With MS2, we obtain for chalcopyrite CuInS2 (I-42d) (remark: without LO-TO splitting) a top optical phonon of 318 cm-1. In the lab, it shows a highest zone-centre phonon of 328 cm⁻¹ (infrared spectroscopy). Calculations on MgO (magnesia) with PBE0 yield a Debye temperature of 947 K. When it is measured, the Debye temperature is 946 K (limit as T approaches 0 K). Calculations on beta-GaS (P63/mmc) with GGA-PBE yield a volume of 25.4 Å³/atom. In the lab, it shows a volume of 21.57 Å³/atom (diffraction). Calculations on L12 Rh3Ti with RPBE yield a lattice constant a of 3.873 Å. Measurements on it find a = 3.845 Å (AuCu3 type). With HSE06, we obtain for YAG (Y3Al5O12) (Ia-3d) a lattice constant a of 11.995 Å. When Y3Al5O12 (Ia-3d) is measured, a = 12 Å (cubic). With GGA-PBEsol, we obtain for Heusler GaMnRu2 a lattice constant a of 5.914 Å. In experiments on it, a = 5.992 Å (L21, 298 K). With HSEsol, we obtain for alpha-tin(II) sulfide a calculated least direct gap of 1.32 eV. Experimentally, it has a smallest direct gap of 1.3 eV (orthorhombic, bulk). With optB86b-vdW, we obtain for CdI2-type manganese diiodide a spin moment of Mn of 4.39 μB. Measurements on it find an ordered moment of 4.6 μB (trigonal, for Mn, 1.3 K). Calculations on permingeatite (Cu3SbSe4) with r2SCAN+rVV10, corrected for spin-orbit coupling yield a calculated band gap of 0.00 eV. In experiments on it, the band gap is 0.32 eV. Calculations on chalcocyanite (copper sulphate) with revTPSS (remark: in its own antiferromagnetic order) yield a net moment of 0.00 μB/atom. Calculations on tetragonal AuSi3Sr (I4mm) with PBE+D3 yield an energy of formation of -0.43 eV/atom. With GGA-PBEsol, we obtain for cubic SrTiO3 (Pm-3m) (remark: without LO-TO splitting) a top optical phonon of 533 cm-1. When it is measured, the highest zone-centre phonon is 546 cm⁻¹ (cubic perovskite, earlier experimental reports). Calculations on corundum-type vanadium trioxide with optB88-vdW yield a longitudinal speed of sound of 8.23 km/s, a transverse speed of sound of 4.39 km/s and a Debye temperature of 676 K. In experiments on it, the longitudinal speed of sound is 7.517 km/s (α-Al2O3 type (trigonal), single crystal, 273 K, Hill average, ultrasonic pulse), the transverse speed of sound is 4.058 km/s (α-Al2O3 type (trigonal), single crystal, 273 K, Hill average, ultrasonic pulse) and the Debye temperature is 580 K. Calculations on Mn2Nb Laves phase with B3LYP yield a net moment of 0.01 μB/atom. With r2SCAN+rVV10 with independent particles and HSE06's gap, where absorption reaches 1 per μm, we obtain for monoclinic AsKSe2 (Cc) (using the r2SCAN-rVV10 relaxed structure) (remark: by direct transitions alone, 0.12 eV above the indirect gap) a calculated optical gap of 2.42 eV. Calculations on CsCl-type thallous bromide (Pm-3m) with r2SCAN0 yield a volume of 32.0 Å³/atom. Measurements on it find a volume of 31.52 Å³/atom (diffraction). With BEEF-vdW, we obtain for chalcopyrite copper gallium telluride (I-42d) a lattice constant a of 6.158 Å and a lattice constant c of 12.284 Å. In the lab, it shows a = 5.99 Å (298 K). Calculations on cubic BLi2Pd3 (P4332) with MS2 yield a lattice constant a of 6.741 Å. Experiment gives it a = 6.753 Å. Calculations on distorted-rutile niobium dioxide (I41/a) with r²SCAN yield a volume of 11.8 Å³/atom. In experiments on NbO2 (I41/a), the volume is 11.72 Å³/atom (diffraction). Calculations on cubic Y3Sc2Al3O12 (yttrium scandium aluminum garnet) (Ia-3d) with BEEF-vdW yield a calculated least direct gap of 4.46 eV. In the lab, it shows a band gap of 6.0 eV (garnet, 298 K). Calculations on cubic perovskite potassium nickel trifluoride with optB86b-vdW yield a bulk modulus of 84 GPa. When it is measured, the bulk modulus is 85 GPa (from the measured elastic constants of Rousseau et al. 1974). Calculations on orthorhombic AgCs2F4 (Cmce) with HSE06 yield a calculated least direct gap of 3.34 eV. Calculations on C40 VSi2 (P6422) with r2SCAN+D4 yield a spin moment of V of 0.17 μB. Calculations on Be3Al2Si6O18 (P6/mcc) with GGA-PBEsol yield an electronic permittivity of 2.55.